Simulation summary

PBEsol+U gives Nb2CuO6 (Pbcn, #60) an electronic permittivity of 6.06, an ionic permittivity of 18.8, a refractive index of 2.46, a birefringence of 0.031, a reflectance below the gap of 0.178 and an electronic polarisability of 15.2 Å³ per formula unit. r2SCAN predicts that Ca3SeO6 (R-3, #148) has an electronic permittivity of 3.35, an ionic permittivity of 6.11, a refractive index of 1.83, a birefringence of 0.026, a reflectance below the gap of 0.086 and an electronic polarisability of 13.7 Å³ per formula unit. r2SCAN gives CoAsS (Pca21) an electronic permittivity of 18.5, an ionic permittivity of 4.02, a refractive index of 4.31, a birefringence of 0.023, a reflectance below the gap of 0.388 and an electronic polarisability of 8.77 Å³ per formula unit. HSE06 gives In2CaSe4 (Cccm, #66) an electronic permittivity of 6.56, a refractive index of 2.56, a birefringence of 0.394, a reflectance below the gap of 0.192 and an electronic polarisability of 29.7 Å³ per formula unit. r2SCAN predicts that La5Y3O12 (I212121) has an electronic permittivity of 3.93, an ionic permittivity of 12.0, a refractive index of 1.98, a birefringence of 0.004, a reflectance below the gap of 0.109 and an electronic polarisability of 40.3 Å³ per formula unit. r2SCAN gives Sr2MgS3 (Pnma) an electronic permittivity of 4.38, an ionic permittivity of 6.80, a refractive index of 2.09, a birefringence of 0.023, a reflectance below the gap of 0.125 and an electronic polarisability of 18.7 Å³ per formula unit. HSE06 predicts that CuAuGa2S4 (I-4) has an electronic permittivity of 6.89, a refractive index of 2.63, a birefringence of 0.034, a reflectance below the gap of 0.201 and an electronic polarisability of 25.1 Å³ per formula unit. r2SCAN predicts that BiLaO3 (R3c, #161) has an electronic permittivity of 5.09, an ionic permittivity of 18.3, a refractive index of 2.26, a birefringence of 0.047, a reflectance below the gap of 0.149 and an electronic polarisability of 11.8 Å³ per formula unit. HSE06 gives Tm(HCO2)3 (R3m, #160) an electronic permittivity of 2.88, a refractive index of 1.70, a birefringence of 0.017, a reflectance below the gap of 0.067 and an electronic polarisability of 10.9 Å³ per formula unit. r2SCAN gives LaYCu2O2S2 (P4mm) an electronic permittivity of 6.60, an ionic permittivity of 14.5, a refractive index of 2.57, a birefringence of 0.219, a reflectance below the gap of 0.193 and an electronic polarisability of 19.9 Å³ per formula unit. HSE06 gives MoLa3N5 (I4/mcm, #140) an electronic permittivity of 8.07, a refractive index of 2.84, a birefringence of 0.110, a reflectance below the gap of 0.230 and an electronic polarisability of 23.7 Å³ per formula unit. Experimentally, In2ZnSe4 (I-4) has an electronic permittivity of 6.84 (film, nanostructure, transmittance and reflectance). HSE06 predicts that In2ZnSe4 (P-42m, #111) has an electronic permittivity of 6.58, a refractive index of 2.56, a birefringence of 0.013, a reflectance below the gap of 0.193 and an electronic polarisability of 29.1 Å³ per formula unit. HSE06 gives K2NiF4-type CoLaSrO4 (I4mm, #107) an electronic permittivity of 4.96, a refractive index of 2.23, a birefringence of 0.032, a reflectance below the gap of 0.145 and an electronic polarisability of 12.1 Å³ per formula unit. r2SCAN predicts that LiMg4Ru2H13 (P63/mmc) (remark: has imaginary modes) has an electronic permittivity of 4.27, a refractive index of 2.07, a birefringence of 0.120, a reflectance below the gap of 0.121, an electronic polarisability of 21.5 Å³ per formula unit and a highest polar longitudinal frequency of 1998 cm-1. PBEsol+U gives EuHgSnS4 (Ama2) an electronic permittivity of 7.04, an ionic permittivity of 7.37, a refractive index of 2.65, a birefringence of 0.448, a reflectance below the gap of 0.205 and an electronic polarisability of 27.9 Å³ per formula unit. HSE06 gives NbSr3NaO6 (R-3c, #167) an electronic permittivity of 3.58, a refractive index of 1.89, a birefringence of 0.045, a reflectance below the gap of 0.095 and an electronic polarisability of 17.7 Å³ per formula unit. HSE06 predicts that CuYBaSe3 (Cmcm, #63) has an electronic permittivity of 6.37, a refractive index of 2.52, a birefringence of 0.135, a reflectance below the gap of 0.187 and an electronic polarisability of 23.4 Å³ per formula unit. HSE06 predicts that SiSeS (Ima2) has an electronic permittivity of 4.19, a refractive index of 2.05, a birefringence of 0.379, a reflectance below the gap of 0.118 and an electronic polarisability of 9.76 Å³ per formula unit. r2SCAN predicts that Ga4La2O9 (Pbam, #55) (remark: has imaginary modes) has an electronic permittivity of 3.89, a refractive index of 1.97, a birefringence of 0.040, a reflectance below the gap of 0.107, an electronic polarisability of 23.2 Å³ per formula unit and a highest polar longitudinal frequency of 904 cm-1. HSE06 predicts that AgFeF5 (C2/c) has an electronic permittivity of 2.95, a refractive index of 1.72, a birefringence of 0.342, a reflectance below the gap of 0.070 and an electronic polarisability of 9.32 Å³ per formula unit. HSE06 gives Ni2K3F7 (I4/mmm, #139) an electronic permittivity of 2.17, a refractive index of 1.47, a birefringence of 0.010, a reflectance below the gap of 0.037 and an electronic polarisability of 11.4 Å³ per formula unit. HSE06 gives BiGaO3 (Pcca) an electronic permittivity of 4.52, a refractive index of 2.13, a birefringence of 0.114, a reflectance below the gap of 0.130 and an electronic polarisability of 8.97 Å³ per formula unit. HSE06 gives Ti2FeBa4O10 (Cmce, #64) an electronic permittivity of 4.35, a refractive index of 2.09, a birefringence of 0.074, a reflectance below the gap of 0.124 and an electronic polarisability of 31.3 Å³ per formula unit. r2SCAN+U and HSE06 gives NiP2O6 (C2/c) an electronic permittivity of 2.79, an ionic permittivity of 3.05, a refractive index of 1.67, a birefringence of 0.018, a reflectance below the gap of 0.063 and an electronic polarisability of 8.91 Å³ per formula unit.